We ran WC on Sr2TiRuO6 (Fm-3m) (remark: doubtful: the run may have ended in a false, metastable or unconverged electronic or spin state) and found that its density of states within about 0.2 eV of the Fermi level is 0.532 states/eV per atom and its largest spin moment on one atom is 0.001 μB.

When SrPbW2O8 (I-4) is calculated with GGA-PBEsol, the hole mass (harmonic mean over directions) is 2.154 m_e.

We ran r2SCAN+D3(BJ)+SOC on La2RhIn4Ge2 (I4/mmm) and found that its volume is 23.9 Å³/atom.

When VAg2 (Immm) is calculated with BEEF-vdW (remark: not the ground state; doubtful), the density of states within about 0.2 eV of the Fermi level is 1.286 states/eV per atom and the mean Fermi velocity is 1.910 10⁵ m/s.

When Ti2NbCu12 (I4/m) (pressure: 10 GPa) is calculated with HSE, the volume is 12.1 Å³/atom.

When W3TaSi8 (Cmmm) is calculated with r²SCAN, the density of states within about 0.4 eV of the Fermi level is 0.189 states/eV per atom.

When Li2TiF6 (P42/mnm) (+2.4% biaxial strain parallel to (100), zero out-of-plane strain) is calculated with G0W0+BSE, the binding energy of the lowest direct exciton is 3.223 eV, the energy of the lowest bright exciton is 6.323 eV and the refractive index at 589 nm with excitons is 1.537.

When orthorhombic MnAl6 is calculated with r²SCAN, the longest distance from Mn to its first shell of neighbours is 2.612 Å.

We ran MVS on BaAg2Ge2 (I4/mmm) (+1.6% uniaxial strain parallel to [100]) and found that its density of states within about 0.2 eV of the Fermi level is 0.365 states/eV per atom.

We ran GW (G0W0 from r2SCAN) on In3Ga4AlAs8 (Pm) and found that its computed smallest direct gap is 0.759 eV and its median energy of the optical transitions is 4.508 eV.

When ZrPtGe (Pnma) (-1% equibiaxial strain in (001)) is calculated with PET-OMat-S (machine-learned potential), the volume is 17.2 Å³/atom. Experiment gives unstrained ZrPtGe (Pnma) a volume of 16.91 Å³/atom (295 K, diffraction).

We ran PBEsol+DMFT on Ti4GeC2P (P-6m2) (-1% uniaxial strain parallel to [11-20]) and found that its computed band gap is 0.00 eV.